DFT results

Q: What does DFT (PBEsol) give for orthorhombic TaGe in #62?
A: The formation energy per atom is -0.15 eV per atom.

Q: What does DFT (PBEsol) give for rhombohedral SrThCl6 in #148 (+1.5% shear strain between [11-20] and [0001])?
A: The lowest ω_opt(Γ) (< 0 if imaginary) is 47.41 cm-1, the average high-frequency dielectric constant is 2.951 and the direction-averaged n(0) is 1.718.

Task: estimate the PBEsol+DMFT result for ZrTiC2 in P-3m1.
Answer: calculated VBM–CBM gap 0.00 eV

Q: What does MS1 give for Ti3B2 in P4/mbm?
A: The density of states within about 0.2 eV of the Fermi energy is 1.090 states/eV per atom.

Task: estimate the HSE12 result for L12 Al3Y in Pm-3m.
Answer: volume 19.0 A^3/atom

Task: estimate the DFT (PBEsol) result for orthorhombic ZrTi2Ag3Zn3In3 in #35.
Answer: density of states within about 0.4 eV of the Fermi energy 0.535 states/eV per atom, Voigt–Reuss–Hill shear modulus 43.00 GPa, Young's modulus E in the Hill approximation 113.8 GPa, maximum phonon frequency at Γ (simulation cell) 231.6 cm-1, ΔE_mix vs. P4mm TiAgZnIn and P4mm ZrAgZnIn 3.188 meV atom⁻¹ and Poisson's ratio (Hill) 0.323

Task: estimate the PET-OMat-S (machine-learned potential) result for Pt2B in P63/mmc (+3.38% shear strain between [0001] and [11-20]) (remark: without LO-TO splitting).
Answer: highest phonon wavenumber at q = 0 (without LO–TO splitting) 474 cm-1

Q: What does optPBE-vdW give for tetragonal ZrGeO4 in #141 (+0.5% biaxial strain in the (001) plane)?
A: The strain energy per atom is 0.481 meV atom⁻¹ and the mean in-plane stress σ_∥ (positive = tensile) is 1.567 GPa.

Task: estimate the WC result for orthorhombic MnIrRhSn in #47 (on the lattice of MnCoIrSn).
Answer: total magnetic moment per atom 1.02 μB per atom

Experiment gives MoP4 (C2/c) a = 5.313, b = 11.139, c = 5.82 Å (on the paper's own axes).
Task: estimate the DFT (PBEsol) result for MoP4 in C2/c.
Answer: cell length a 5.293 Å, cell parameter along the b axis 11.12 Å, length of lattice vector c 5.777 Å, density 4.587 g/cc, average nearest-neighbour interatomic distance 2.239 Å and conventional-cell β 110.5 deg

Task: estimate the DFT (r2SCAN) result for tetragonal ordered Mg0.2Zn0.8Se in #82.
Answer: volume 23.4 A^3/atom

Q: What does DFT-LDA give for ZnCdSn2P2As2 in C2?
A: The calculated VBM–CBM gap is 0.00 eV.

Task: estimate the PET-OMAD-S (machine-learned potential) result for cubic LiLaRhSb in #216.
Answer: Voigt–Reuss–Hill shear modulus 27.28 GPa, Young's modulus E in the Hill approximation 74.19 GPa, elastic modulus C11 127.7 GPa, elastic modulus C12 68.21 GPa, elastic modulus C44 25.76 GPa and Poisson's ratio (Hill) 0.359

Task: estimate the HSE06+D3 result for monoclinic ordered BeTe0.75S0.25 in #6.
Answer: maximum phonon frequency at Γ (simulation cell) 586.7 cm-1 and ΔE_mix vs. R-3m BeTe and R-3m BeS 45.55 meV atom⁻¹

Task: estimate the DFT (r2SCAN) result for trigonal In2Ga4PAs5 in #156.
Answer: formation energy per atom -0.40 eV per atom

Task: estimate the DFT (PBEsol) result for K2ScInO4 in P2/m.
Answer: bulk elastic modulus 100 GPa

Task: estimate the rVV10 result for Zr3MoS4Se2Te2 in P1 (remark: doubtful: it relaxed to a cell whose proportions differ from the given one's by over 8%).
Answer: formation energy per atom -1.04 eV per atom

Q: What does r²SCAN50 give for rhombohedral ScInSe2 in #166?
A: The calculated VBM–CBM gap is 2.40 eV.

Q: What does DFT (r2SCAN) give for trigonal Cd3HgS2Se2 in #156?
A: The formation energy per atom is -0.66 eV per atom.

Q: What does PET-OMAD-S (machine-learned potential) give for ZrAg2 in I4/mmm?
A: The formation energy per atom is -0.09 eV per atom.

Task: estimate the TASK result for orthorhombic Cs2Au2ZnHgTe4 in #21.
Answer: hole effective mass m_h* harmonically averaged over directions 0.685 m0

Task: estimate the DFT (PBEsol) result for cubic PtSi2 in #225.
Answer: formation energy per atom -0.48 eV per atom

Q: What does vdW-DF3-opt1 give for trigonal InGeGaTe3 in #156?
A: The formation energy per atom is -0.20 eV per atom.

Task: estimate the DFT (r2SCAN) result for HfTaNb2C2 in P3m1.
Answer: ρ_0λ along c 13.70 10⁻¹⁶ Ω m²